DFT results

- Ni3In (P63/mmc), -1.6% uniaxial strain along [1-100]: PBEsol lowest optical phonon at the zone centre (negative if imaginary) 86.76 cm⁻¹
- wurtzite gallium(III) nitride (No. 186): r2SCAN volume 11.4 Å³/atom; vs measured: volume = 11.52 Å³/atom (diffraction)